* cesium tetraiodomercurate(II) (P21/m, monoclinic): r²SCAN+rVV10 formation energy -1.20 eV per atom
* Ti2AlGe3 (Pmmn, orthorhombic): r2SCAN formation energy -0.44 eV per atom
* Na2Se2 (P63/mmc): r²SCAN+rVV10 formation energy -0.99 eV per atom; vs expt.: formation enthalpy = -193.9 kJ/mol for NaSe (reaction calorimetry in liquid ammonia)
* Li2PdO2 (Immm, orthorhombic): HSE06+D3 formation energy -1.51 eV per atom
* Sc3Se2S2 (C2/m): r²SCAN+rVV10 formation energy -2.10 eV per atom
* barium tetragermanate (P-6c2, hexagonal): r2SCAN formation energy -2.08 eV per atom
* Mg4HgS5 (R-3m, rhombohedral): r²SCAN+rVV10 formation energy -1.35 eV per atom
* La3SbN2 (Cmcm, orthorhombic): r2SCAN formation energy -1.50 eV per atom
* CuAlSeS (Cc, monoclinic): r²SCAN+rVV10 formation energy -0.85 eV per atom
* Zr2Zn3Al (R-3m, rhombohedral): r2SCAN formation energy -0.45 eV per atom
* CuMnPO4 (Cmcm, orthorhombic): r²SCAN+U formation energy -2.03 eV per atom
* CuPt-ordered InGaAs2 (R3m, rhombohedral): HSEsol formation energy -0.36 eV per atom
* Sc2Rh3Au3 (P4mm, tetragonal): r2SCAN formation energy -0.70 eV per atom
* HfZr5Zn4 (P4/mmm, tetragonal): r2SCAN formation energy -0.24 eV per atom
* YNiSi3 (Cmmm, orthorhombic): r2SCAN formation energy -0.71 eV per atom
* HfV2O6 (P42/mnm): r²SCAN+U formation energy -2.89 eV per atom